DFT results

## lithium orthotantalate (space group P2/c), neutral Li monovacancy (site 6 of 6), supercell of 48 atoms
GGA-PBEsol results
calculated maximum gap around the Fermi energy: 4.364 eV
calculated highest occupied to lowest unoccupied eigenvalue gap: 0.000 eV
experiment: undoped Li3TaO4 (alloy, Fm-3m): band gap 4.65 eV

## Sc5Bi4Te (space group I4/m), neutral Bi vacancy, 30-atom cell, from the pure elements
r²SCAN+D3(BJ) results
E_form: 3.4 eV

## YPd₅Ga (space group P4/mmm)
HISS results
N(E) within ~0.4 eV of E_F: 0.221 states/eV per atom

## YScSi (space group I4/mmm)
GGA-PBEsol results
B_0: 77 GPa

## Zr₃S₂Se₄ (space group C2/m)
DFT-LDA results
calculated bandgap: 0.3 eV

## SrCu₂GeS₄ (space group P3₂21)
r²SCAN results
cell parameter a: 6.139 Å
c: 15.20 Å

## HfTi₂C₂N (space group I4mm)
r²SCAN+SOC results
N(E) within ~0.2 eV of E_F: 0.244 states/eV per atom

## Ti₆PtSn₂ (space group P-62m), Cd dopant on a Sn site, substitution level 1/6
SCAN results
N(E) within ~0.4 eV of E_F: 1.038 states/eV per atom